{"compound": "LaPd₂Ga", "space_group": "R3̄m, rhombohedral", "method": "DFT-PBEsol", "remark": "without LO-TO splitting", "highest-frequency Γ mode without LO–TO splitting [cm^-1]": 198}
{"compound": "D019 Ti₃Sn", "space_group": "P6₃/mmc, hexagonal", "method": "DFT-PBEsol", "remark": "without LO-TO splitting", "highest-frequency Γ mode without LO–TO splitting [cm^-1]": 270}
{"compound": "ordered Zn₀.₄Cd₀.₆S₀.₂Se₀.₈", "space_group": "Imm2, orthorhombic", "system": "+1.5% biaxial strain parallel to (001)", "method": "DFT-HSE06", "remark": "without LO-TO splitting", "highest-frequency Γ mode without LO–TO splitting [cm^-1]": 279}
{"compound": "CaIrAu", "space_group": "Imma", "method": "DFT-PBEsol", "remark": "without LO-TO splitting", "highest-frequency Γ mode without LO–TO splitting [cm^-1]": 217}
{"compound": "F", "space_group": "Fmmm, orthorhombic", "method": "r2SCAN+D3(BJ)", "remark": "without LO-TO splitting", "highest-frequency Γ mode without LO–TO splitting [cm^-1]": 1035}
{"compound": "BaHBrCl", "space_group": "Pm, monoclinic", "system": "P = 2 GPa", "method": "HISS+SOC", "remark": "without LO-TO splitting", "highest-frequency Γ mode without LO–TO splitting [cm^-1]": 4468}
{"compound": "Zr3AgZn2", "space_group": "P4/mmm", "method": "DFT-HSE06", "remark": "without LO-TO splitting", "highest-frequency Γ mode without LO–TO splitting [cm^-1]": 185}
{"compound": "AlAsO4", "space_group": "Cmmm", "method": "PET-OMAD-S (machine-learned potential)", "remark": "without LO-TO splitting", "highest-frequency Γ mode without LO–TO splitting [cm^-1]": 813}
{"compound": "BaSrZn", "space_group": "F-43m", "method": "AM05", "remark": "without LO-TO splitting", "highest-frequency Γ mode without LO–TO splitting [cm^-1]": 98}
{"compound": "ordered In₀.₅Ga₀.₂₅Al₀.₂₅P₀.₇₅Sb₀.₂₅", "space_group": "Cm, monoclinic", "system": "-1% biaxial strain parallel to (001)", "method": "DFT-HSE06", "remark": "without LO-TO splitting", "highest-frequency Γ mode without LO–TO splitting [cm^-1]": 394}
{"compound": "YZr₃", "space_group": "P6̄m2, hexagonal", "method": "DFT-HSE06", "remark": "without LO-TO splitting", "highest-frequency Γ mode without LO–TO splitting [cm^-1]": 154}
{"compound": "SrCdZn₂In", "space_group": "Imm2, orthorhombic", "method": "DFT-PBEsol", "remark": "without LO-TO splitting", "highest-frequency Γ mode without LO–TO splitting [cm^-1]": 176}
{"compound": "geikielite (MgTiO3)", "space_group": "R-3", "system": "-3% uniaxial strain along [0001]", "method": "DFT-PBEsol", "remark": "without LO-TO splitting", "highest-frequency Γ mode without LO–TO splitting [cm^-1]": 708, "lab value": "unstrained MgTiO3 (R-3): highest zone-centre phonon = 714 cm⁻¹ (powder, 293 K, Raman spectroscopy)"}
{"compound": "TaZrC", "space_group": "P3m1, trigonal", "system": "in the HfZrC lattice", "method": "DFT-PBEsol", "remark": "without LO-TO splitting", "highest-frequency Γ mode without LO–TO splitting [cm^-1]": 556}
{"compound": "HfCuSn", "space_group": "P6₃mc, hexagonal", "system": "+1% [11̄00] uniaxial strain", "method": "MACE-MPA-0 (machine-learned potential)", "remark": "without LO-TO splitting", "highest-frequency Γ mode without LO–TO splitting [cm^-1]": 205}
{"compound": "AlVO4", "space_group": "P2/c", "system": "at 3 GPa", "method": "DFT-PBEsol", "remark": "without LO-TO splitting", "highest-frequency Γ mode without LO–TO splitting [cm^-1]": 848}
{"compound": "YZrCu₂", "space_group": "Amm2, orthorhombic", "method": "DFT-PBEsol", "remark": "without LO-TO splitting", "highest-frequency Γ mode without LO–TO splitting [cm^-1]": 203}
{"compound": "YVSe₄", "space_group": "I4₁/a, tetragonal", "method": "AM05", "remark": "without LO-TO splitting", "highest-frequency Γ mode without LO–TO splitting [cm^-1]": 345}
{"compound": "BaIn₂Ga₂", "space_group": "I4/mmm, tetragonal", "method": "PET-MAD-S 1.6 (machine-learned potential)", "remark": "without LO-TO splitting", "highest-frequency Γ mode without LO–TO splitting [cm^-1]": 205}
{"compound": "ordered Nb₀.₅Ta₀.₅Mo₂", "space_group": "Cmmm, orthorhombic", "system": "shear strain of +1.5% between the [100] and [001] directions", "method": "DFT-r2SCAN", "remark": "without LO-TO splitting", "highest-frequency Γ mode without LO–TO splitting [cm^-1]": 275}
{"compound": "GaSiO₃", "space_group": "P3̄1m, trigonal", "system": "shear strain of +2.25% between the [0001] and [112̄0] directions", "method": "DFT-r2SCAN", "remark": "without LO-TO splitting", "highest-frequency Γ mode without LO–TO splitting [cm^-1]": 830}
{"compound": "BaRh₃B₂", "space_group": "P6/mmm, hexagonal", "method": "PET-MAD-S 1.6 (machine-learned potential)", "remark": "without LO-TO splitting", "highest-frequency Γ mode without LO–TO splitting [cm^-1]": 544}
{"compound": "ordered In₀.₆Al₀.₄P₀.₄Sb₀.₆", "space_group": "R3m, rhombohedral", "method": "MACE-MPA-0+D3(BJ) (machine-learned potential)", "remark": "without LO-TO splitting", "highest-frequency Γ mode without LO–TO splitting [cm^-1]": 382}
{"compound": "Ru₂Ni", "space_group": "I4/mmm, tetragonal", "method": "SOGGA", "remark": "without LO-TO splitting", "highest-frequency Γ mode without LO–TO splitting [cm^-1]": 262}